MnTbO3 (space group Pnma) by PBE+U (remark: 4f moments left out) => total magnetic moment per atom 0.80 μB/atom
PrAs (space group Fm-3m) by MS2 => atomic volume 27.4 Å3/atom; vs measured: volume 26.96 Å³/atom (diffraction)
Na2Be4B4O11 (space group P1), r2SCAN-optimized structure by HSE06 with spin-orbit coupling => calculated band gap 6.86 eV
tetragonal BaO2 (space group I4/mmm) by HSE06+D3 => formation enthalpy -2.06 eV atom⁻¹; vs measured: formation enthalpy -634.2 kJ/mol (298 K, Kubaschewski thermochemical tables)
monoclinic CuO by MS2 (remark: without LO-TO splitting) => highest Γ-point phonon frequency 633 cm⁻¹; vs measured: highest zone-centre phonon 625 cm⁻¹ (monoclinic (tenorite), powder, 300 K, Raman spectroscopy)
γ-CuBr (space group F-43m) by r2SCAN (remark: of the electrons alone, at long wavelengths) => index of refraction (n) 2.26, linear birefringence 0.000; vs measured: refractive index 2.16 (at 535 nm)
ilmenite TiCoO3 by BLYP => atomic volume 10.7 Å3/atom; vs measured: volume 10.31 Å³/atom (diffraction)
C15 V2Ta (space group Fd-3m) by PBEsol => unit cell dimension a 7.051 Å; vs measured: a = 7.16 Å (diffraction)